antifluorite K2O (Fm-3m); r²SCAN+rVV10; cohesive energy 2.78 eV per atom [measured: cohesive energy 2.73 eV per atom (atomization enthalpy at 298 K, from measured heats, thermochemical cycle)]
LaIr2 (Fd-3m); HSE06, corrected for spin-orbit coupling; formation energy per atom -0.78 eV per atom
triclinic Ag6Mo10O33 (P-1, No. 2); revPBE+D3 (remark: D3 may have made this false); cell volume per atom 13.7 Å^3/atom [measured: volume 13.71 Å³/atom (diffraction)]
Sc2Co (I4/mcm); optB88-vdW; cell volume per atom 18.2 Å^3/atom [measured: volume 19.04 Å³/atom (diffraction)]
Cs3Bi2I6Cl3 (P-3m1); HSE06+D3; a 8.154 angstrom; unit-cell edge length c 9.834 angstrom [measured: a = 8.244, c = 10.034 Å (trigonal layered <111> halide perovskite, 300 K, synchrotron powder XRD refinement)]
θ-Fe4Al13; B3LYP; net magnetization 0.07 μ_B/atom
Heusler Co2MnGe; AM05; spin contribution to the Co magnetic moment 1.03 Bohr magnetons; spin contribution to the Mn magnetic moment 2.90 Bohr magnetons [measured: ordered moment 0.93 μB (for Co, XMCD), ordered moment 3.6 μB (L21, for Mn)]
filled skutterudite CeFe4P12 (Im-3, No. 204); r²SCAN+D4; isotropic modulus of rigidity 149 GPa; E_iso 347 GPa; polycrystalline Poisson's ratio ν 0.167; elastic tensor component C11 385 GPa; elastic tensor component C12 67.9 GPa; elastic tensor component C13 67.9 GPa
monoclinic K3SmAs2S8 (C2/c, No. 15); AM05; a 10.482 angstrom; unit-cell parameter b 19.315 angstrom; unit-cell edge length c 9.092 angstrom; interaxial angle β 118.36 degrees
Bi2O2Se (I4/mmm); B3LYP; formation energy per atom -0.88 eV per atom [measured: formation enthalpy -438 kJ/mol (give or take 0.035, at 298 K, from decomposition pressures)]
2H-MoSe2; HSE06+D3; formation energy per atom -0.76 eV per atom [measured: formation enthalpy -234.4 kJ/mol (298 K, fluorine combustion calorimetry)]
bromargyrite (AgBr); PBE+D3; elastic tensor component C33 73.2 GPa; elastic tensor component C44 6.4 GPa; elastic tensor component C66 6.4 GPa [measured: C44 7.2 GPa (bromyrite, single crystal, 299 K)]
antifluorite Mg2Pb; DFT (PBEsol); a 6.836 angstrom [measured: a = 6.836 Å (antifluorite, 298 K)]
monoclinic NbSe3 (P2_1/m, No. 11); DFT (PBEsol); elastic tensor component C33 98.3 GPa; elastic tensor component C44 33.2 GPa; elastic tensor component C66 12.7 GPa
SrGa2O4 (P21/c); HSE06+D3; high-frequency relative permittivity 3.05
monoclinic Sr2CaWO6; hybrid DFT (HSE06); formation energy per atom -2.85 eV per atom
monoclinic CaSnSiO5 (C2/c, No. 15); BLYP; cell volume per atom 13.1 Å^3/atom [measured: volume 12.17 Å³/atom (diffraction)]
orthorhombic Cs2AgF4 (Cmce, No. 64); HSE06+D3; calculated direct gap Eg^dir 3.12 eV
monoclinic K4Ge(P2S6)2 (C2/c, No. 15); DFT (PBEsol); a 12.026 angstrom; unit-cell parameter b 7.847 angstrom; unit-cell edge length c 23.159 angstrom; interaxial angle β 99.87 degrees
pyrite-type RuS2 (Pa-3), on the r2SCAN structure; diffusion Monte Carlo; cohesive energy 4.57 eV per atom [measured: cohesive energy 4.87 eV per atom (heats of formation)]
orthorhombic HfAu3 (Pmmn, No. 59); DFT (PBEsol); a 4.781 angstrom; unit-cell parameter b 6.002 angstrom; unit-cell edge length c 4.887 angstrom
orthorhombic Fe2SiO4 (Pnma, No. 62); optB86b-vdW (remark: in its own antiferromagnetic order); net magnetization 0.00 μ_B/atom
monoclinic K2AgIn3Se6 (C2/c, No. 15); r²SCANh; cell volume per atom 30.6 Å^3/atom [measured: volume 29.69 Å³/atom (293 K, diffraction)]
europium iron garnet (Eu3Fe5O12); r²SCAN+U; formation energy per atom -2.33 eV per atom
cubic BP; MS2; bulk modulus B0 177 GPa [measured: bulk modulus 173 GPa (zinc blende, elastic measurements)]
hcp Co; AM05; a 2.455 angstrom; unit-cell edge length c 3.963 angstrom [measured: a = 2.506, c = 4.065 Å (hexagonal)]
zinc-blende BeSe (F-43m), on the r2SCAN structure; hybrid DFT (HSE06); calculated E_gap 3.49 eV [measured: band gap 4.0 eV]
Li2ZrF6 (P-31m); r²SCAN+D3 (remark: the highest polar mode's); zone-centre transverse optical phonon frequency 498 1/cm
AgTe (Pnma); DFT (PBEsol); cell volume per atom 25.0 Å^3/atom [measured: volume 25.74 Å³/atom (diffraction)]
BGO (Bi4Ge3O12); BEEF-vdW; formation energy per atom -1.49 eV per atom
cubic YB6 (Pm-3m, No. 221); revPBE; bulk modulus B0 168 GPa [measured: bulk modulus 165.9 GPa (cubic CaB6-type, 300 K, synchrotron X-ray diffraction in diamond anvil cell)]
α-Na2IrO3; HSEsol; net magnetization 0.17 μ_B/atom